DFT results

Ba2MgBi2 (110) surface [Cmc2_1], slab thickness = 9.6 Å; DFT-HSE06; calculated E_gap 0.96 eV
BaSr3Zn2 [P4mm], (110) surface, 11.1 Å film; BEEF-vdW; calculated E_gap 0.00 eV
Mg2ZrO4 (010) surface [C2/m], slab thickness = 5.0 Å; optB86b-vdW; calculated E_gap 0.69 eV
ZrCr2Al4 (101) surface [I4/mmm], slab thickness = 7.9 Å; DFT-r2SCAN; calculated E_gap 0.00 eV
KNa2YBr6 [R3]; HSEsol; calculated E_gap 5.64 eV
LaPdSn2 [Cmcm], (100) surface, 6.7 Å film; HISS; calculated E_gap 0.00 eV
In2AsBi (110) surface [I-42d], slab thickness = 6.9 Å; DFT-HSE06; calculated E_gap 0.63 eV
Cs2LiFeCl6, thin (110)-oriented layer, thickness of about 14 Å, with substitution of the outermost Cl by I; HISS; calculated E_gap 0.00 eV
Sr5CaZn4 [P4/mmm], (110) surface, 5.4 Å film; DFT (LDA); calculated E_gap 0.00 eV
Zr2PdGa (110) surface [P4/mmm], slab thickness = 6.4 Å; DFT-HSE06; calculated E_gap 0.00 eV
BaPt2Zn4, (100) film, about 8 Å thick (on the ordered crystal's own axes), with Ga for the outermost Zn; HSEsol; calculated E_gap 0.00 eV
RhAl2 [P-62m], (10-10) surface, 12.3 Å film; optB88-vdW; calculated E_gap 0.00 eV
bcc Au; OFR2; calculated E_gap 0.00 eV [lab value: Au (Fm-3m): band gap = 0 eV (a metal, no gap)]
Ti3InN (010) surface [C2/m], slab thickness = 8.3 Å; vdW-DF-cx; calculated E_gap 0.00 eV
Sr2Sb2Te (101) surface [I4/mmm], slab thickness = 16.6 Å; r²SCAN+SOC (remark: doubtful: the gap is so narrow that the bands may be crossed or inverted); calculated E_gap 0.04 eV
BaCrS3 [P63/mmc], (10-10) surface, 17.1 Å film; DFT-HSE06; calculated E_gap 0.00 eV
BiTeSe4 [P2/m]; HSE06+D3(BJ); calculated E_gap 0.00 eV
TaVMoC2 [R3m]; DFT-HSE06; calculated E_gap 0.00 eV
Y2NiGe [P21/m], (010) surface, 8.2 Å film; DFT-PBEsol; calculated E_gap 0.00 eV
Ta4Al2CN (11-20) surface [P-3m1], slab thickness = 6.0 Å; DFT-HSE06; calculated E_gap 0.00 eV
MgTaRh2 (100) surface [I4/mmm], slab thickness = 8.4 Å; rev-vdW-DF2; calculated E_gap 0.00 eV
SnSSe [F-43m], (110) surface, 9.4 Å film; r²SCAN+D3(BJ); calculated E_gap 0.76 eV [lab value: SnSSe (alloy, P-3m1): band gap = 1.59 eV (nanostructure, diffuse reflectance)]
NiCu2Al2, thin (0001)-oriented layer, thickness: approx. 10 Å, indexing: ordered cell; HSE12s; calculated E_gap 0.00 eV
Mg2CoBr6 [P-31m], free-standing 2D crystal, 1 layer thick; DFT-HSE06; calculated E_gap 3.87 eV
Sc2HfIr3 (110) surface [P4/mmm], slab thickness = 4.4 Å; vdW-DF3-opt2; calculated E_gap 0.00 eV
AuGa (11-20) surface [P6_3/mmc], slab thickness = 3.8 Å; DFT-PBEsol; calculated E_gap 0.00 eV [lab value: bulk AuGa (B31, Pnma): band gap = 0 eV (a metal, no gap)]
NbW4Mo (110) surface [Amm2], slab thickness = 7.8 Å; DFT-HSE06; calculated E_gap 0.00 eV
B4CO4 (110) surface [I-4], slab thickness = 4.0 Å; r²SCAN+D4; calculated E_gap 4.19 eV
MgAg2TiS4 [I-4], (100) surface, 14.1 Å film; DFT-HSE06; calculated E_gap 2.21 eV
Ti3VCN3 (11-20) surface [R3m], slab thickness = 7.4 Å; HSEsol; calculated E_gap 0.00 eV
CaYS2 (110) surface [P4/mmm], slab thickness = 5.5 Å; DFT (LDA); calculated E_gap 0.00 eV
Ag4Zn2TiGeSe8 [C2]; DFT-HSE06; calculated E_gap 1.78 eV